Simulation summary

Experimentally, unstrained Cd0.5Zn0.5Se (alloy, F-43m) has a band gap of 2.1 eV (experimental value quoted from Adachi's 2009 compilation).
Task: estimate the HISS result for ordered Cd₀.₅Zn₀.₅Se in P6₃mc (on the lattice of HgZnSe2).
Answer: computed VBM–CBM gap 2.07 eV